Simulation summary

According to PET-MAD-S 1.6 (machine-learned potential), Sc2GeS4 in #12 has a bulk modulus B of 57 GPa. At the HISS level, TaGe in #109 (remark: without LO-TO splitting) shows a highest-frequency Γ mode without LO–TO splitting of 268 cm-1. According to rSCAN, ScGe in #11 has a calculated band gap of 0.00 eV. According to SCAN, CdZn3O4 in P-4m2 has a calculated direct gap E_g,dir of 0.605 eV. As measured, CdZn3O4 (alloy, P63mc) has a band gap of 2.46 eV (film, near-band-edge luminescence). According to HSE06, NbNiB4 in #65 has a calculated band gap of 0.00 eV. According to r2SCAN, NbCoSi in F-43m has a volume of 14.6 Å3/atom. At the r2SCAN level, KY2F7 in Cmmm shows a volume of 16.9 Å3/atom. At the HSE06 level, BeAg2GeTe4 in I-42m shows a ΔE_f of -0.19 eV/atom.